Calculated properties

HSE06@PBE gives pyrochlore Pb2Ta2O7 (space group Fd-3m) a calculated smallest direct gap of 3.140 eV.
mBJ gives YLuTa2O8 (space group P2, monoclinic) a calculated smallest direct gap of 5.572 eV.
HSE06@PBE gives monoclinic hafnium dioxide a calculated smallest direct gap of 5.977 eV. Experimentally, HfO2 (P21/c) has a smallest direct gap of 5.61 eV (monoclinic, powder, 300 K, diffuse reflectance).
HSEsol predicts that PdHgP4 (space group Pc, monoclinic) has a calculated smallest direct gap of 1.150 eV.
HSE06@PBE gives Na2H2OS (space group Pm, monoclinic) a calculated smallest direct gap of 4.203 eV.
PW91 predicts that Ba2SrO3 (space group P-3m1, trigonal) has a calculated smallest direct gap of 2.466 eV.
HSE06@PBE gives SnSi7C8 (space group Pm, monoclinic) (+3% shear strain between [010] and [100]) a calculated smallest direct gap of 2.519 eV.
GW (G0W0@PBEsol) predicts that cubic CsPbBr3 (space group Pm-3m) has a calculated smallest direct gap of 2.467 eV.
DFT-PBE gives RbLi3O2 (space group P-3m1, trigonal) a calculated smallest direct gap of 1.968 eV.
hybrid DFT (HSE06) predicts that InSc3N4 (space group Pmm2, orthorhombic) (+2% biaxial strain in the (001) plane) has a calculated smallest direct gap of 2.411 eV.
DFT-PBE gives a two-dimensional structure of PbO (lead monoxide) (+0.5% biaxial strain in its plane) a calculated smallest direct gap of 2.491 eV.
HSE06@PBE predicts that sinoite (disilicon dinitride oxide) (-2% biaxial strain in the (001) plane) has a calculated smallest direct gap of 7.002 eV.
DFT (LDA) gives Bi6Te5Se (space group P3m1, trigonal) (remark: doubtful: the gap is so narrow that the bands may be crossed or inverted) a calculated smallest direct gap of 0.069 eV.
PBE0 predicts that WCr3O12 (space group Pm, monoclinic) has a calculated smallest direct gap of 3.129 eV.
PBE0@PBE predicts that CsSbF6 (space group R-3) has a calculated smallest direct gap of 8.445 eV.
GW (G0W0@PBE) gives SnGeSi2O8 (space group C2/m) a calculated smallest direct gap of 4.773 eV.
DFT (r2SCAN) predicts that a sheet of WMoTe4 (+2% uniaxial strain along a shortest lattice vector, other dimensions held) (remark: doubtful: the gap is so narrow that the bands may be crossed or inverted) has a calculated smallest direct gap of 0.110 eV.
GLLB-SC gives cubic cadmium telluride (-1.2% uniaxial strain along [110]) a calculated smallest direct gap of 1.282 eV. When unstrained CdTe (F-43m) is measured, the band gap is 1.5 eV (single crystal, 300 K, photoacoustic absorption edge).
GW (G0W0@PBE) gives Ge4Se3Te (space group Pm, monoclinic) (-2% biaxial strain in the (001) plane) a calculated smallest direct gap of 0.954 eV.
DFT (LDA) gives Pb2TiSnO6 (space group Fm-3m, cubic) a calculated smallest direct gap of 2.301 eV.
HSE06@PBE predicts that CaMgAsI (space group Pmm2, orthorhombic) (+3% biaxial strain in the (001) plane, other dimensions held) has a calculated smallest direct gap of 1.985 eV.
DFT-PBEsol gives wurtzite aluminum arsenide a calculated smallest direct gap of 1.697 eV. In the lab, AlAs (zincblende, F-43m) shows a smallest direct gap of 3.02 eV (300 K, earlier measurement quoted from literature).
LAK predicts that Li2TaVO6 (space group R3) has a calculated smallest direct gap of 2.916 eV.
WC predicts that Sc3C2Br (space group P-3m1) (on the lattice of Sc3C2Cl) has a calculated smallest direct gap of 0.364 eV.